{"compound": "CrTiO4H", "space_group": "Pmc2_1", "method": "r2SCAN+U", "average volume per atom [Å³ per atom]": 9.7}
{"compound": "BiSn2Ba2", "space_group": "P4/mbm", "method": "r2SCAN+rVV10", "average volume per atom [Å³ per atom]": 36.7}
{"compound": "L12 Pt3Ni", "space_group": "Pm-3m", "method": "r2SCAN", "average volume per atom [Å³ per atom]": 14.3}
{"compound": "BaZn(CO3)2", "space_group": "R-3", "method": "r2SCANh", "average volume per atom [Å³ per atom]": 12.3}
{"compound": "NiFe2", "space_group": "Cmcm", "method": "r2SCAN", "average volume per atom [Å³ per atom]": 11.6}
{"compound": "Hf2NiAs", "space_group": "P21/m", "method": "r2SCAN+rVV10", "average volume per atom [Å³ per atom]": 16.9}
{"compound": "AlZn7Pr2", "space_group": "P-4m2", "method": "PBEsol", "average volume per atom [Å³ per atom]": 18.5}
{"compound": "TaGdSi", "space_group": "I4/mmm", "method": "r2SCAN", "average volume per atom [Å³ per atom]": 21.0}
{"compound": "BaKSb", "space_group": "P-62m", "method": "r2SCAN+rVV10", "average volume per atom [Å³ per atom]": 40.1}
{"compound": "CuFe2(PO4)3", "space_group": "P-1", "method": "r2SCAN+U", "average volume per atom [Å³ per atom]": 11.3}
{"compound": "Sr4Te3", "space_group": "Pm-3m", "method": "rev-vdW-DF2", "average volume per atom [Å³ per atom]": 41.2}
{"compound": "Cu2BaO2", "space_group": "I4_1/amd", "method": "r2SCAN+U+rVV10", "average volume per atom [Å³ per atom]": 16.1, "experiment": "volume = 16.48 Å³/atom (diffraction)"}
{"compound": "Al2Rb2Sb2O7", "space_group": "P-3m1", "method": "r2SCAN+rVV10", "average volume per atom [Å³ per atom]": 17.7}
{"compound": "Sn2CuSb3", "space_group": "Cc", "method": "r2SCAN+rVV10", "average volume per atom [Å³ per atom]": 31.2}
{"compound": "LaGeBi", "space_group": "Cmcm", "method": "LDA", "average volume per atom [Å³ per atom]": 26.9}
{"compound": "Hf3Nb2Ga3", "space_group": "P63/mcm", "method": "r2SCAN", "average volume per atom [Å³ per atom]": 18.3, "experiment": "volume = 18.30 Å³/atom (diffraction)"}
{"compound": "ZrSeS2", "space_group": "P2_1/m", "method": "r2SCAN+rVV10", "average volume per atom [Å³ per atom]": 22.3}
{"compound": "BeLiRbTe2", "space_group": "I-4m2", "method": "r2SCAN+rVV10", "average volume per atom [Å³ per atom]": 26.9}
{"compound": "magnesium hafnate", "space_group": "R-3", "method": "r2SCAN", "average volume per atom [Å³ per atom]": 11.5}
{"compound": "TcV8", "space_group": "I4/mmm", "method": "r2SCAN", "average volume per atom [Å³ per atom]": 13.3}
{"compound": "MgZn3Te4", "space_group": "P-43m", "method": "r2SCAN+rVV10", "average volume per atom [Å³ per atom]": 29.4}
{"compound": "Hg2WO4", "space_group": "C2/c", "method": "r2SCANh", "average volume per atom [Å³ per atom]": 16.3}
{"compound": "BaLi2GeS4", "space_group": "I-42m", "method": "HSE06", "average volume per atom [Å³ per atom]": 22.5}
{"compound": "Bi4Ba10O3", "space_group": "I4/mmm", "method": "r2SCAN", "average volume per atom [Å³ per atom]": 34.5}
{"compound": "ordered GaSb0.125As0.875", "space_group": "F-43m", "method": "r2SCAN", "average volume per atom [Å³ per atom]": 23.5}
{"compound": "Tl2SnO3", "space_group": "Pnma", "method": "r2SCAN", "average volume per atom [Å³ per atom]": 17.5}
{"compound": "SrGe4O9", "space_group": "P321", "method": "r2SCAN", "average volume per atom [Å³ per atom]": 12.7, "experiment": "volume = 12.60 Å³/atom (293 K, diffraction)"}
{"compound": "SnZrMg2", "space_group": "P4/nmm", "method": "r2SCAN", "average volume per atom [Å³ per atom]": 22.1}
{"compound": "TaVB4", "space_group": "P6/mmm", "method": "r2SCAN", "average volume per atom [Å³ per atom]": 8.5}
{"compound": "LiGaS2", "space_group": "Pna21", "method": "r2SCAN", "average volume per atom [Å³ per atom]": 20.1, "experiment": "volume = 20.01 Å³/atom (diffraction)"}
{"compound": "RbSnH", "space_group": "P21/m", "method": "r2SCAN+rVV10", "average volume per atom [Å³ per atom]": 29.7}
{"compound": "CuPt6U", "space_group": "P4/mmm", "method": "r2SCAN", "average volume per atom [Å³ per atom]": 16.1}